DFT results

We ran SevenNet-0 (machine-learned potential) on ordered Sc<sub>0.5</sub>Ga<sub>0.5</sub>N (P3m1) (fixed ScInN<sub>2</sub> cell) and found that its bulk modulus B<sub>0</sub> is 80 GPa.
In the lab, C (Fd-3m) at ambient pressure shows a volume of 5.67 Å³/atom (diffraction). We ran Tersoff (force field) on C (carbon) (Fd-3m) (under 12 GPa) and found that its V/N is 5.5 Å3/atom.
We ran GGA-PBE on CdMgSe2 (P3m1) and found that its hole eff. mass (directional harmonic avg.) is 0.351 m0.
We ran GGA-PBE on CCd<sub>2</sub>K<sub>4</sub>S<sub>2</sub> (P4/mmm) (under 1 GPa) and found that its V/N is 26.7 Å3/atom.
We ran LDA on K4CuCrS4 (I222) and found that its lowest optical phonon frequency at Γ (imaginary shown as negative) is 81.62 cm^-1.
When PbMgSeTe (R3m) is calculated with GGA-PBEsol, the V/N is 26.9 Å3/atom.
We ran PW91 on HfN<sub>4</sub>TiZr<sub>2</sub> (Cm) and found that its average DOS within approximately ±0.4 eV of the Fermi level is 0.303 states/eV per atom.
When C<sub>6</sub>Si<sub>5</sub>Ta (P3m1) is calculated with GFN1-xTB (tight binding), the average DOS within approximately ±0.4 eV of the Fermi level is 0.228 states/eV per atom.
When ordered AlP<sub>0.5</sub>As<sub>0.5</sub> (P3m1) is calculated with PBE0, the calculated direct band gap is 3.409 eV.
When ordered W<sub>0.25</sub>Mo<sub>0.75</sub>S<sub>2</sub> (Pmm2) (under biaxial strain of +3% in the (010) plane, other dimensions fixed) is calculated with GFN1-xTB (tight binding) (remark: doubtful: it relaxed to a cell whose proportions differ from the given one's by over 8%), the calculated bandgap is 0.57 eV.
We ran GGA-PBEsol on BGa<sub>5</sub>P<sub>6</sub> (Cm) and found that its bulk modulus B<sub>0</sub> is 94 GPa.
We ran WC on Co<sub>3</sub>Fe<sub>2</sub> (I4/mmm) (remark: doubtful) and found that its spin polarization near the Fermi level is -50.56 %.
We ran r²SCAN on wurtzite aluminium nitride (P6<sub>3</sub>mc) (under biaxial strain of +1% in the (0001) plane) and found that its out-of-plane strain normal to (0001) is -0.560 %.
We ran MACE-MPA-0 (machine-learned potential) on GaN<sub>6</sub>Sc<sub>5</sub> (P-3m1) and found that its V/N is 11.2 Å3/atom.
We ran GGA-PBE on AgAl (Pmmn) and found that its lowest optical phonon frequency at Γ (imaginary shown as negative) is 90.60 cm^-1.
We ran GGA-PBE on Al<sub>2</sub>InN<sub>4</sub>Y (P3m1) and found that its lowest optical phonon frequency at Γ (imaginary shown as negative) is 60.65 cm^-1.
We ran r²SCAN on SrZn2Sb2 (P-3m1) and found that its average DOS within approximately ±0.2 eV of the Fermi level is 0.017 states/eV per atom.
We ran PBE+D3(BJ) on ordered InSe<sub>0.5</sub>S<sub>0.5</sub> (Pm) (-3% uniaxial strain parallel to [100]) and found that its maximum first-shell Se–neighbour separation r<sub>max</sub> is 2.645 Å and its mean transverse normal strain is 0.859 %.
When Al<sub>3</sub>Mg (Cmmm) (under biaxial strain of -1.5% in the (001) plane) is calculated with GGA-PBE (remark: doubtful), the energy difference ΔE with respect to the unstrained lattice is 3.254 meV/atom.
As measured, unstrained CsFeS2 (Immm) has a volume of 28.79 Å³/atom (diffraction). When CsFeS<sub>2</sub> (Immm) (+1% uniaxial strain parallel to [010]) is calculated with r²SCAN, the V/N is 29.8 Å3/atom.
When Sn3GeO8 (I-42m) (at 15 GPa) is calculated with GGA-PBEsol, the volumetric strain is -6.686 %.
In the lab, InP (cubic, F-43m) shows a density of 4.79 g/cm³. We ran GGA-PBEsol on InP (indium monophosphide) (P-6m2) and found that its ρ<sub>calc</sub> is 5.750 g/cm^3, its mean nearest-neighbor separation is 2.767 Å, its lattice parameter a is 3.778 Å, its c-axis lattice parameter is 3.407 Å and its smallest separation between any indium atom and another atom is 2.767 Å.
When Ag<sub>9</sub>InSn<sub>2</sub> (P2) is calculated with GGA-PBE (remark: doubtful: it includes the strain energy of another functional's geometry), the heat of formation is 0.01 eV/atom.
We ran GGA-PBE on a sheet of HfS<sub>2</sub> (hafnium(IV) sulfide) and found that its valence band maximum below the vacuum level is 6.42 eV.